IrCu3 (space group C2/m) by N12 -> density of states within about 0.2 eV of the Fermi level 0.681 states/eV per atom, mean Fermi velocity 3.742 10⁵ m/s
Fe4Ga3Si (space group Im-3m) by r2SCAN -> net magnetic moment 1.0 μB/atom
Na2LiWO3F3 (space group R3) by PBEsol -> mean electron effective mass 3.00 m_e
Au8Ag (space group I4/mmm), +1% uniaxial strain along [110] by r2SCAN+rVV10 (remark: doubtful) -> density of states within about 0.2 eV of the Fermi level 0.236 states/eV per atom
Ru2NiPtSi2 (space group P4/mmm) by r2SCAN -> density of states within about 0.2 eV of the Fermi level 0.754 states/eV per atom, shear modulus (Hill average) 101.3 GPa, Young's modulus (Hill average) 266.5 GPa, elastic constant C11 360.2 GPa, elastic constant C12 173.2 GPa, elastic constant C13 181.8 GPa
Cd2STe (space group R3m), R3m order with 12% unlike pairs by HSE06 -> density 5.290 g/cm³, mean distance to the nearest neighbour 2.657 Å, lattice constant a 4.399 Å, lattice constant c 86.42 Å
In4BP3As2 (space group Imm2) by PBEsol -> formation energy -0.1 eV/atom
Ti3Co3GeSi2 (space group P-6) by SevenNet-0 (machine-learned potential) -> lowest optical phonon at the zone centre (negative if imaginary) 91.58 cm⁻¹
cubic lanthanum gallate by PET-OMat-S (machine-learned potential) -> volume 12 Å³/atom; vs measured: LaGaO3 (Pnma): volume = 11.74 Å³/atom (diffraction)
In7GaSb5As3 (space group P3m1), at 8 GPa by HSE06 -> calculated band gap 0.0 eV
2H-LiTaS2 by r2SCAN -> lowest optical phonon at the zone centre (negative if imaginary) 47.23 cm⁻¹
C15 Au2Pb, -1% biaxial strain in the (001) plane by LDA (remark: without LO-TO splitting) -> highest zone-center phonon frequency 224 cm-1
HfFe2O (space group Cmmm), spins up-up-down by LDA -> largest spin moment on one atom 2.382 μB, energy relative to the parallel start -2.579 meV per Fe atom
Hf3Si5C8 (space group P3m1) by SCAN (remark: doubtful: it includes the strain energy of another functional's geometry) -> formation energy -0.2 eV/atom
USn (space group P4/mmm) by PBEsol+SOC -> net magnetic moment 0.9 μB/atom
Cs2IrBr5 (space group P4/mmm) by r2SCAN (remark: doubtful) -> spin polarisation near the Fermi level -42.47 %, largest spin moment on one atom 0.164 μB